At the r²SCAN level, an In dopant on a Pd site in L12 FePd₃ (1 of 24 replaced) shows a density of states within about 0.4 eV of the Fermi energy of 0.737 states/eV per atom, a spin polarization near the Fermi level of -54.47 %, a net spin magnetic moment per cell of 34.61 μB and a largest atomic spin magnetic moment of 3.605 μB. At the r²SCAN+rVV10 level, ZrCoGe in Pnma shows an E_f of -0.70 eV atom⁻¹. At the HISS level, Cd4MnSe4Te in I-4 shows a theoretical largest eigenvalue gap in the neighborhood of the Fermi level of 1.865 eV, a theoretical highest occupied to lowest unoccupied eigenvalue gap of 1.865 eV and a largest atomic spin magnetic moment of 4.579 μB. According to r²SCAN, a neutral native Bi interstitial in BaOsBiO₆ in P312 (calculated in a cell of 27 atoms) has a density of states within about 0.4 eV of the Fermi energy of 0.137 states/eV per atom, a spin polarization near the Fermi level of 76.82 % and a net spin magnetic moment per cell of 6 μB. At the r²SCAN level, Ba₃SrAu₈Al₄Sn₄ in I4mm shows a ρ_calc of 9.162 g/cm^3, a mean distance to the closest neighbouring atom of 2.823 Å, a mean Ba–neighbor distance (17 nearest neighbors) of 3.604 Å and a mean Sr–neighbor distance (17 nearest neighbors) of 3.575 Å. According to r²SCAN, Cl substituting for Te (next to 6 Pb) in Pb2SnSTe2 in P3m1 (1 in 8) (remark: doubtful: the cells may differ in a second way, such as a distortion that only some of them made, so their differences needn't come from the stated change) has a c-axis lattice parameter of 10.84 Å and a ΔV_atom/V_atom of -0.893 %. According to r²SCAN+rVV10, an O dopant on a N site in ZnPbTi₄N₂ in P6̄m2 (12.5% O-doped) has a density of states within about 0.4 eV of the Fermi energy of 0.562 states/eV per atom. According to v2-sregTM, Ni substituting for Li in a sheet of LiH2N (12.5% Ni) has a net spin magnetic moment per cell of 1 μB and a largest atomic spin magnetic moment of 0.899 μB. At the r²SCAN level, a Mo dopant on a Ta site in ZrTaIr₂Si₂ in P2₁/m (1 of 4 replaced) shows a substitutional energy of 0.76 eV. According to r²SCAN, Ni2AuInSb in P3m1 has an E_f of -0.16 eV atom⁻¹. At the GGA-PBEsol level, the (112̄0) face of TiVMo₂N₄ in P3m1 (5.6 Å slab) shows a density of states within about 0.2 eV of the Fermi energy of 0.722 states/eV per atom. According to HSE, Sc8PdCu2 in C2/m has a density of states within about 0.4 eV of the Fermi energy of 0.608 states/eV per atom. According to LDA, a neutral N vacancy (site 2 of 4) in Ga₂Al₃N₄P in R3m (calculated in a cell of 30 atoms) has a density of states within about 0.4 eV of the Fermi energy of 0.146 states/eV per atom. According to HSE, the (112̄0) face of In₃Se in R3̄m (5.9 Å slab) has a theoretical energy gap of 0.00 eV. At the PBE0 level, Zr substituting for Lu in LuCuPbSe3 in Cmcm (1 in 6) (remark: doubtful) shows a theoretical largest eigenvalue gap in the neighborhood of the Fermi level of 1.060 eV, a theoretical highest occupied to lowest unoccupied eigenvalue gap of 1.060 eV, a net spin magnetic moment per cell of 1 μB and a largest atomic spin magnetic moment of 0.423 μB. At the PET-OMAD-S (machine-learned potential) level, the (001) face of CaRhBi in Pnma (15.9 Å slab) shows a surface energy σ of 0.91 J m⁻². According to GGA-PBEsol, a Fe dopant on a Ni site in La₂YNi in P4mm (1 of 8 replaced) has a substitutional energy of 0.98 eV. According to optB88-vdW, the (110) face of RhAuGa₃ in C2/m (4.4 Å slab) has a WF of 4.74 eV. At the HSE level, Ca₅RhPd₄ in P4/mmm shows a theoretical energy gap of 0.00 eV. According to BEEF-vdW, Mg₂TiIr₅B₂ in P4/mbm (remark: doubtful) has a density of states within about 0.4 eV of the Fermi energy of 0.230 states/eV per atom. At the LDA level, a neutral Ag-on-Cu antisite (site 2 of 3) in AgCu3Zn4 in P4/mmm (32-atom cell) shows a density of states within about 0.4 eV of the Fermi energy of 0.242 states/eV per atom. According to PBEsol+DMFT, Heusler MnCo₂Sn has a largest paramagnetic-state d-shell local moment at long times of 3.561 μB and a largest instantaneous d-electron local moment of 3.709 μB. According to HLE17, a two-dimensional structure of Hf₃Zr₂S₉Te (remark: doubtful) has a CBM depth below vacuum of 6.37 eV. At the HISS level, Pd₅Zn₆ in C2/m shows a density of states within about 0.4 eV of the Fermi energy of 0.242 states/eV per atom. At the r²SCAN level, a neutral In vacancy (site 4 of 4) in In4Al3P7 in R3m (42-atom cell, from the pure elements) shows a formation energy E_f of 4.36 eV. At the HSE level, a La dopant on an Y site in Y₂PdGa in Fm3̄m (1 of 16 replaced) shows a substitutional energy of 0.38 eV. At the r²SCAN level, the (101) face of Mg₄Au₅Al in P4/mmm (12.7 Å slab) shows a surface energy σ of 1.14 J m⁻². As measured, ScVO4 (I41/amd) has an optical gap of 3.49 eV (77 K, lowest band of the luminescence excitation spectrum). According to GGA-PBEsol, scheelite scandium vanadate has a theoretical energy gap of 2.38 eV. According to PBEsol+DMFT, the (101̄0) face of Mg₄Rh₂PtAu in R3̄m (3.8 Å slab) has a largest paramagnetic-state d-shell local moment at long times of 0.095 μB, a largest instantaneous d-electron local moment of 0.985 μB and an effective mass enhancement of 1.101. At the r²SCAN level, a Rb dopant on a Cs site (5-fold site) in Cs₃MnO₃ in P1 (1 of 12 replaced) shows a unit cell dimension a of 6.977 Å, a unit-cell parameter b of 7.351 Å, a c-axis lattice parameter of 7.328 Å, an average distance from the impurity site to the 5 nearest atoms of 2.968 Å and a ΔV_atom/V_atom of -1.383 %. At the GGA-PBEsol level, Pd₅Au₂Zn₂ in C2/m shows a density of states within about 0.2 eV of the Fermi energy of 0.455 states/eV per atom. At the r²SCAN level, Au substituting for Zr in reidite (ZrSiO4) in I41/a (1 in 8) shows a unit cell dimension a of 4.732 Å, a c-axis lattice parameter of 10.67 Å, an average distance from the impurity site to the 8 nearest atoms of 2.303 Å and a ΔV_atom/V_atom of 1.032 %.